[GGA-PBEsol] Ti₂Te (P6₃/mmc, #194): average volume per atom = 19 Å^3/atom
[r²SCAN] ZnMgSSe (P4̄m2, #115), +2% isotropic strain within the (001) plane: average volume per atom = 23 Å^3/atom
[HSE] Mo₂HfSi₂C₅ (P3m1, #156): average volume per atom = 12 Å^3/atom
[HSE] SrSi2-type barium disilicide: average volume per atom = 25 Å^3/atom [experiment: BaSi2 (P-3m1): volume = 25.20 Å³/atom (diffraction)]
[r²SCAN] Ge₂BiSbTe₅ (Cm, #8): average volume per atom = 33 Å^3/atom
[HISS] AgFrF₅ (C2/m, #12), -1% isotropic strain within the (010) plane: average volume per atom = 19 Å^3/atom
[DFT-LDA] Hf2RhAu3 (P4mm), +0.5% uniaxial strain along [110]: average volume per atom = 17 Å^3/atom
[GGA-PBEsol] SnZn3Se2Te2 (Amm2): average volume per atom = 27 Å^3/atom
[SevenNet-l3i5 (machine-learned potential)] Na2MoO2Se2 (C2/c) (remark: doubtful: it relaxed to a cell whose proportions differ from the given one's by over 8%): average volume per atom = 24 Å^3/atom
[SG4] V₂CAl (R3̄m, #166): average volume per atom = 12 Å^3/atom
[SG4] B₂AsN (P4̄m2, #115): average volume per atom = 9 Å^3/atom
[r²SCAN+D3(BJ)] 6H-silicon carbide (P6₃mc, #186), +3% isotropic strain within the (112̄0) plane: average volume per atom = 11 Å^3/atom [experiment: unstrained SiC (6-layer polytype, P63mc): volume = 10.36 Å³/atom (diffraction)]
[BEEF-vdW] Ru₂HfB₂ (I4/mmm, #139): average volume per atom = 12 Å^3/atom
[HSE] ZnSr₂Mg (P4/mmm, #123): average volume per atom = 34 Å^3/atom
[r²SCAN+D3(BJ)] MoSnS₄ (Amm2, #38): average volume per atom = 21 Å^3/atom
[r²SCAN+D3(BJ)] VN₂S₆ (R3, #146): average volume per atom = 17 Å^3/atom